DFT results

Calculations on tetragonal Si3GeSn2 (I-4m2) ((001) biaxial strain, ε = +1%) with DFT (LDA) yield a volume of 24.7 A^3/atom.
With DFT (r2SCAN), we obtain for Ga7P2Bi2Sb3 (R3m) a lowest zone-center optical phonon frequency (negative if imaginary) of 25.43 cm⁻¹.
Calculations on orthorhombic Cu2SiS3 (Cmc2_1) with hybrid DFT (HSE06) yield a lowest zone-center optical phonon frequency (negative if imaginary) of 64.99 cm⁻¹.
Calculations on tetragonal BeZn3Se4 (I-42m) with PET-OMat-S+D3(BJ) (machine-learned potential) yield a volume of 21.0 A^3/atom.
Calculations on Zr3N4 (R-3m) (+1.6% biaxial strain in the (0001) plane) with DFT-PBEsol yield a volume of 12.2 A^3/atom. When unstrained Zr3N4 (I-43d) is measured, the volume is 10.94 Å³/atom (diffraction).
With GW (G₀W₀@PBEsol), we obtain for tetragonal ordered MgS0.5Te0.5 (I-42d) (pressurized to 2 GPa) a theoretical electronic band gap of 3.93 eV.
Calculations on SiSSe (C2/m) (at 4 GPa) with DFT (LDA) (remark: doubtful: it relaxed to a cell whose proportions differ from the given one's by over 8%) yield a lowest zone-center optical phonon frequency (negative if imaginary) of 92.16 cm⁻¹.
With PET-OMAD-S (machine-learned potential), we obtain for hexagonal zinc selenide (pressurized to 1 GPa) a volume of 22.0 A^3/atom. Measurements on ZnSe (P63mc) at ambient pressure find a volume of 22.39 Å³/atom (diffraction).
With hybrid DFT (HSE06), we obtain for tetragonal Ti2WAl (P4/mmm) (remark: without LO-TO splitting) a highest optical phonon frequency at Γ of 318 cm⁻¹.
With HISS, we obtain for orthorhombic K2NaLiSSe (Pmm2) (remark: doubtful: it includes the strain energy of another functional's geometry) an E_mix (ref. K2Li2SSe and K2Na2SSe, both P4mm) of 27.61 meV/atom.
With WC, we obtain for hexagonal CuAg (P-6m2) a theoretical electronic band gap of 0.00 eV.
With RS-DDH, we obtain for weberite-type La3TaO7 (Cmcm) a theoretical lowest direct bandgap of 5.679 eV. Experimentally, it has a band gap of 4.6 eV (orthorhombic weberite).
Calculations on Zr2MoN (Immm) with LAK (remark: doubtful: it includes the strain energy of another functional's geometry) yield an E_f of -0.66 eV atom⁻¹.
Calculations on tetragonal Li2NaTaS4 (P-42m) with hybrid DFT (HSE06) yield a theoretical electronic band gap of 4.15 eV.
Calculations on NaBrF2 (P63/mmc) with rSCAN yield an effective mass of electrons of 0.84 m₀.
With optB86b-vdW, we obtain for orthorhombic FeCoPt2Ni4 (C222) a net magnetization of 0.98 μB/atom.
With DFT (r2SCAN), we obtain for monoclinic Mg2ZnCdTe4 (Pm) a volume of 32.8 A^3/atom.
Calculations on orthorhombic Ba2Tl2O5 (Ima2) ((001) biaxial strain, ε = +2.4%) with DFT (r2SCAN) yield a volume of 18.7 A^3/atom. Measurements on unstrained Ba2Tl2O5 (Pnma) find a volume of 18.17 Å³/atom (diffraction).
With rigid-ion Morse (force field), we obtain for LiNbO3-type zinc metagermanate (R3c) (-2% axial strain in the [11-20] direction) an energy difference ΔE with respect to the unstrained lattice of 3.965 meV/atom and an applied uniaxial stress (σ > 0 for tension) of -6.740 GPa.
With DFT (r2SCAN), we obtain for monoclinic Ca4NiPt3Ga2 (Cm) a volume of 20.7 A^3/atom.
With rev-vdW-DF2, we obtain for rhombohedral NaRhSe2 (R-3m) a theoretical lowest direct bandgap of 0.684 eV.
Calculations on tetragonal Y2PdAg (P4/mmm) with hybrid DFT (HSE06) yield a lowest zone-center optical phonon frequency (negative if imaginary) of 81.16 cm⁻¹.
With DFT (r2SCAN), we obtain for hexagonal Ta4ZnGeC2 (P-6m2) a resistivity ρ at 300 K of 63.0 μΩ cm.
Calculations on rhombohedral gallium(II) sulfide (GaS) (R-3m) (shear strain of +2.25% between the [1-100] and [0001] directions) with LDA (VWN) yield a theoretical lowest direct bandgap of 1.348 eV. Measurements on GaS (3-layer polytype, R-3m) find a band gap of 2.55 eV (film, room-temperature photoluminescence).
Calculations on tetragonal Ag3CuAl4 (P4/mmm) with PET-OMAD-S (machine-learned potential) yield an elastic modulus C44 of 12.83 GPa, an isotropic Poisson ratio (VRH) of 0.396, a longitudinal acoustic velocity (polycrystalline average) of 4.567 km s⁻¹, a transverse acoustic velocity v_T in polycrystalline form of 1.897 km s⁻¹ and a Debye temperature from elastic wave velocities of 256.9 K.
With DFT-PBEsol, we obtain for monoclinic Ba2ScNbO6 (C2/m) (lattice fixed to that of Sr2ScNbO6) a static ε_r of 37.9. Experiment gives unstrained Ba2ScNbO6 (phase not stated) a static permittivity of 35.7 (ceramic, microwave).
Calculations on trigonal ordered Ga0.25Al0.75As (P3m1) (lattice fixed to that of InAl3As4) with hybrid DFT (HSE06) yield a theoretical lowest direct bandgap of 1.607 eV. Experimentally, unstrained Ga0.25Al0.75As (alloy, F-43m) has a smallest direct gap of 2.42 eV (300 K, Schottky barrier photoresponse).
With DFT (r2SCAN), we obtain for BaRh2Sn (R-3m) (-0.75% uniaxial strain along [0001]) a lattice constant a of 4.579 Å, a c of 16.65 Å, a mass density of 7.612 g cm⁻³, a mean nearest-neighbour distance of 2.784 Å, a shortest center-to-vertex distance in the Ba coordination polyhedron of 3.132 Å and a maximum first-shell Ba–neighbour separation r_max of 3.132 Å.
With DFT-PBEsol, we obtain for Cd2ZnSSe2 (P3m1) an E_f of -0.62 eV atom⁻¹.
Calculations on trigonal BaZrWO6 (P312) with MS1 yield a volume of 16.1 A^3/atom.
Calculations on hexagonal Sc3AgZn3Si2 (P-62m) with hybrid DFT (HSE06) (remark: doubtful: it includes the strain energy of another functional's geometry) yield an E_f of -0.60 eV atom⁻¹.
With hybrid DFT (HSE06), we obtain for triclinic Ba2TeSe2S (P1) (remark: doubtful: the k-mesh, or the interpolation on it, may be too coarse) a theoretical electronic band gap of 0.51 eV.